First-principles data

[r²SCAN] ordered Ba0.5Ca0.5ZrO3 (I-42m): calculated energy gap = 4.24 eV
[PET-MAD-S 1.6 (machine-learned potential)] SnSi2 (Imma): ΔEf = 0.14 eV per atom
[GGA-PBEsol] LaRu2As2 (100) (I4/mmm), slab thickness = 6.3 Å: vacuum work function = 4.06 eV
[GGA-PBEsol] costibite (CoSbS), (100) face, slab thickness = 8.9 Å: average nearest-neighbor distance = 2.232 Å, film thickness measured between the outermost atomic centers = 7.216 Å, shortest interatomic contact = 2.077 Å
[HSE06] PbBr2 (R-3m), sheet, thickness of 5 layers: calculated energy gap = 3.41 eV [observed: bulk PbBr2 (Pnma): optical gap 3.93 eV (8 K, two-photon excitation spectroscopy)]
[GGA-PBE] CdNiS2 (P3m1), Ga substituting for Cd, 25% Ga (remark: doubtful: the average over energy may be far from the value at the Fermi level itself, and can even change the other way): electronic density of states near the Fermi level (within about 0.4 eV) = 0.678 states/eV per atom, spin polarization ratio near the Fermi energy = -41.38 %
[LDA] Li2Mo6P3Cl3 (Pm), sheet, 1L (remark: doubtful): ionization potential = 4.25 eV
[PET-OMAD-S (machine-learned potential)] ordered Hf0.5Zr0.5SiSe0.5S0.5 (Imm2): ΔEf = -1.21 eV per atom
[GGA-PBE] Sc2AlN3 (10-10) (P-3m1), slab thickness = 10.8 Å: average nearest-neighbor distance = 2.035 Å, film thickness measured between the outermost atomic centers = 9.468 Å, shortest interatomic contact = 1.891 Å
[PBE+D3(BJ)] ordered Zr0.5Ti0.5Se2 (P2/m): electronic density of states near the Fermi level (within about 0.2 eV) = 0.217 states/eV per atom
[r²SCAN] Ta4C3 (R3m), neutral O interstitial (O_i), 28 atoms/cell: electronic density of states near the Fermi level (within about 0.4 eV) = 0.318 states/eV per atom
[GGA-PBE] ordered Si0.5Ge1.5N2O (P1): volume = 13.7 Å³ per atom
[MACE-MPA-0 (machine-learned potential)] Ni3Cd2Sn2 (C2/m): ΔEf = -0.07 eV per atom
[GLLB-SC] ordered GeS0.5Se0.5 (P21/m), sheet, 1L: electron effective mass m* = 0.29 m0
[GGA-PBEsol] NaCoF4 (010) (Cmmm), slab thickness = 14.2 Å: net spin moment = 0.67 μ_B/atom
[RPBE] MnAl2O4 spinel (Fd-3m), neutral missing Al atom (v_Al), 28-atom supercell, referenced to the pure elements (remark: doubtful: it includes the strain energy of another functional's geometry): defect formation enthalpy ΔHf = 6.71 eV
[PBE+D3(BJ)] GaP: Voigt–Reuss–Hill shear modulus = 50.25 GPa, isotropic Young's modulus in the Voigt–Reuss–Hill (VRH) scheme = 126.2 GPa, elastic stiffness constant C11 = 132.3 GPa, elastic stiffness constant C12 = 62.97 GPa, elastic stiffness constant C44 = 64.46 GPa, ν_VRH = 0.256 [observed: shear modulus 56 GPa (polycrystal, 298 K), Young's modulus 142 GPa, C11 140.5 GPa (298 K), C12 62.5 GPa (cubic, single crystal), C44 70.5 GPa (single crystal, 298 K), Poisson's ratio 0.31 (single crystal)]
[GGA-PBE] ZnTe (I-4m2), Cl replacing Te (Cl_Te), doped with 25% chlorine and biaxially strained by +1.2% in the (001) plane: calculated maximum gap around the Fermi energy = 0.922 eV, calculated energy of the lowest unoccupied state relative to the highest occupied state = 0.000 eV [observed: undoped ZnTe (cubic, F-43m): band gap 2.26 eV (300 K)]
[GLLB-SC] CdHgZnTe3 (Imm2): electron effective mass m* = 0.05 m0
[r²SCAN] Hf5C2N3 (C2/m), B replacing C (B_C), 1/6 substitution: lattice parameter along the a axis = 5.623 Å, b-axis length = 3.247 Å, lattice constant c = 13.35 Å, average nearest-neighbor distance at the 6-coordinate dopant site = 2.310 Å, relative change in volume per atom = 0.807 %
[rVV10] ordered BiSbS0.5Te2.5 (Cm), neutral missing Sb atom (v_Sb) (site 1 of 2), 30 atoms/cell: average outward movement of the atoms coordinating the defect site = -0.065 Å, maximum host-atom displacement = 0.141 Å
[r²SCAN] clinobisvanite (BiVO4), Si replacing Bi (Si_Bi), 1/4 substitution: total spin magnetic moment of the cell = 1 μ_B, maximum spin magnetic moment on a single atom = 0.964 μ_B
[PET-OMat-S (machine-learned potential)] Cu7AgCd4 (Amm2): ΔEf = 0.03 eV per atom
[r²SCAN] WCoAl (P3112), (0001) surface, 10.7 Å film: vacuum work function = 4.59 eV
[LDA] ordered Ga0.25Al0.75As (P1), neutral missing Ga atom (v_Ga), 32-atom supercell, referenced to the pure elements (remark: doubtful: it includes the strain energy of another functional's geometry): defect formation enthalpy ΔHf = 3.95 eV
[PBE+D3(BJ)] GeSiCSn (11-20) (P3m1), slab thickness = 5.6 Å: vacuum work function = 4.88 eV
[LDA] Mo3S4Se2, neutral missing S atom (v_S) (site 2 of 4) in a sheet, 27 atoms/cell: calculated maximum gap around the Fermi energy = 0.995 eV, calculated energy of the lowest unoccupied state relative to the highest occupied state = 0.995 eV
[PW91] NbMoN2 (Pmm2), W replacing Nb (W_Nb), 1/8 substitution: electronic density of states near the Fermi level (within about 0.4 eV) = 0.414 states/eV per atom
[LDA] TiNbO4 (I-4m2): electronic density of states near the Fermi level (within about 0.2 eV) = 0.644 states/eV per atom, spin polarization ratio near the Fermi energy = 34.08 %, maximum spin magnetic moment on a single atom = 0.278 μ_B
[GGA-PBEsol] ordered YSc0.5Ga0.5N2 (C2/m): average distance from Ga to its 6 nearest neighbors = 2.312 Å
[rSCAN] AlAs: volume = 22.8 Å³ per atom [observed: volume 22.67 Å³/atom (diffraction)]
[rVV10] WMo3S4Te4 (P3m1), neutral W-on-Mo antisite (site 2 of 3), 36-atom cell, from the pure elements: defect formation enthalpy ΔHf = 0.20 eV